PET-OMat-S (machine-learned potential) gives C6 Ir1 N2 P4 Rh1 Sr6 in Pm a cell volume per atom of 21.9 Å^3/atom.

SevenNet-0 (machine-learned potential) predicts that SnS in P212121 has a cell volume per atom of 26.0 Å^3/atom. Measurements on SnS (Pnma) find a volume of 24.19 Å³/atom (diffraction).

DFT (r2SCAN) gives PdNiSn in P-62m a cell volume per atom of 15.6 Å^3/atom.

PET-OMat-S (machine-learned potential) gives Cr5 V4 in I4/mmm a cell volume per atom of 12.3 Å^3/atom.

r²SCANh gives Mg2 O1 S4 Zn3 in C2 a cell volume per atom of 18.5 Å^3/atom.

DFT (r2SCAN) predicts that Cd3 Se1 Te4 Zn2 in Cm has a cell volume per atom of 31.1 Å^3/atom.

DFT (r2SCAN) gives La2 Mg1 Y1 in C2/m a cell volume per atom of 33.0 Å^3/atom.

MACE-MPA-0 (machine-learned potential) predicts that Zn4Si3GeO12 in Cm has a cell volume per atom of 14.5 Å^3/atom.

rev-vdW-DF2 predicts that BaBiSbO4 in C2/m has a cell volume per atom of 20.3 Å^3/atom.

DFT (r2SCAN) predicts that Se3 Sn2 in R-3c has a cell volume per atom of 27.8 Å^3/atom.

DFT (r2SCAN) predicts that Bi1 Ca2 O6 Sc1 in P2_1/c has a cell volume per atom of 12.9 Å^3/atom.

DFT-LDA predicts that Ge1 O8 Si1 Sn1 Zr1 in I-4m2 has a cell volume per atom of 11.0 Å^3/atom.

DFT (r2SCAN) predicts that At1 Ca1 H1 O1 in C2/m has a cell volume per atom of 22.4 Å^3/atom.

DFT (r2SCAN) gives B1 Mn2 in Fddd a cell volume per atom of 8.6 Å^3/atom. Experiment gives B1 Mn2 (I4/mcm) a volume of 9.29 Å³/atom (diffraction).

DFT (PBEsol) gives Cl4 F1 In2 Ti1 in P4/mmm a cell volume per atom of 25.7 Å^3/atom.

MEAM (force field) predicts that Co2 Fe2 Mn3 in R-3m has a cell volume per atom of 11.8 Å^3/atom.

MACE-MPA-0 (machine-learned potential) predicts that Bi1 Mg4 Pd6 Sb1 in C2/m has a cell volume per atom of 17.3 Å^3/atom.

DFT (r2SCAN) predicts that CuAlSe2 in R3m has a cell volume per atom of 21.8 Å^3/atom. In the lab, CuAlSe2 (I-42d) shows a volume of 21.54 Å³/atom (diffraction).

PET-OMAD-S (machine-learned potential) gives CdCN2 in I-42d a cell volume per atom of 16.6 Å^3/atom. Experimentally, CdCN2 (R-3m) has a volume of 13.10 Å³/atom (diffraction).

optB88-vdW predicts that Nb2Pt2Ag5Pd3 in Cm has a cell volume per atom of 16.6 Å^3/atom.

DFT (PBEsol) gives Ti3Rh4Au in R-3m a cell volume per atom of 14.6 Å^3/atom.

SevenNet-l3i5 (machine-learned potential) gives RuSnPb in Ima2 a cell volume per atom of 21.5 Å^3/atom.

DFT (PBEsol) gives Al1 Mo2 W3 in Cm a cell volume per atom of 15.4 Å^3/atom.

rVV10 predicts that Mg1 O4 Sn3 in C2/m has a cell volume per atom of 18.5 Å^3/atom.

DFT (r2SCAN) predicts that Nb3 Pt5 Ta1 in Imm2 has a cell volume per atom of 16.3 Å^3/atom.

PET-OMAD-S (machine-learned potential) gives Ag3 Ca1 Sr2 in P-3m1 a cell volume per atom of 27.0 Å^3/atom.

MACE-MPA-0 (machine-learned potential) gives Ba2 O4 Si1 in P2_1/m a cell volume per atom of 18.7 Å^3/atom. Measurements on Ba2 O4 Si1 (Pnma) find a volume of 15.84 Å³/atom (diffraction).

PET-OMat-S (machine-learned potential) gives Cr1 Mo7 W1 in Fmm2 a cell volume per atom of 15.4 Å^3/atom.

PET-OMat-S (machine-learned potential) gives Nb4 Ni1 Pd1 S8 in P-1 a cell volume per atom of 17.2 Å^3/atom.

DFT (PBEsol) predicts that Ge3 Si5 Sn2 in Cm has a cell volume per atom of 23.3 Å^3/atom.

MACE-MPA-0 (machine-learned potential) gives Al1 As3 Ga2 in Cc a cell volume per atom of 23.6 Å^3/atom.

PET-OMat-S (machine-learned potential) predicts that TiCrN in P4/nmm has a cell volume per atom of 10.5 Å^3/atom.